compound & space group & case & theory & result & experiment \\
\hline
Mg$_2$SiO$_4$ & Cmc2$_1$ & - & DFT (LDA) & theoretical direct band gap 4.817 eV & Mg2SiO4 (forsterite, Pnma): band gap 8.7 eV (300 K, normal-incidence specular reflectance) \\
Rb$_2$SeCl$_4$IBr & I4mm & +2.4% biaxial strain in the (110) plane, other dimensions held & DFT-HSE06 & theoretical direct band gap 2.891 eV & - \\
tetragonal zircon BiVO4 & I41/amd & - & DFT-HSE06 & theoretical direct band gap 3.765 eV & - \\
YAgS2 & C2 & - & PBE0 & theoretical direct band gap 4.020 eV & - \\
AgAlS$_2$ & R-3m & +2% biaxial strain in the (0001) plane & DD-RSH-CAM & theoretical direct band gap 3.567 eV & unstrained AgAlS2 (I-42d): band gap 3.19 eV (single crystal, 300 K, thermoreflectance) \\
SiSn & P3m1 & - & r2SCANh & theoretical direct band gap 1.084 eV & - \\
ZrSe$_2$ & R-3m & - & sX-LDA & theoretical direct band gap 1.596 eV & ZrSe2 (P-3m1): smallest direct gap 1.61 eV \\
LiSO$_3$F & C2/m & +1.5% biaxial strain in the (001) plane & PBEsol+D3 & theoretical direct band gap 6.122 eV & - \\
ordered Ge$_{0.25}$Sn$_{0.75}$Te$_{0.75}$Se$_{0.25}$ & Amm2 & - & DFT-HSE06 & theoretical direct band gap 0.208 eV & - \\
RbNa2H3 & Immm & - & DFT-HSE06 & theoretical direct band gap 4.163 eV; directionally averaged hole effective mass (harmonic mean) 1.678 m₀ & - \\
ordered Mg$_{0.6}$Zn$_{0.4}$S$_{0.6}$Se$_{0.4}$ & R3m & -2.25% uniaxial strain along [1-100] & DFT-HSE06 & theoretical direct band gap 3.081 eV & - \\
Ba$_2$PdH$_4$ & I4/mmm & on the lattice of Ca2PdH4 & DFT-HSE06 & theoretical direct band gap 2.363 eV & - \\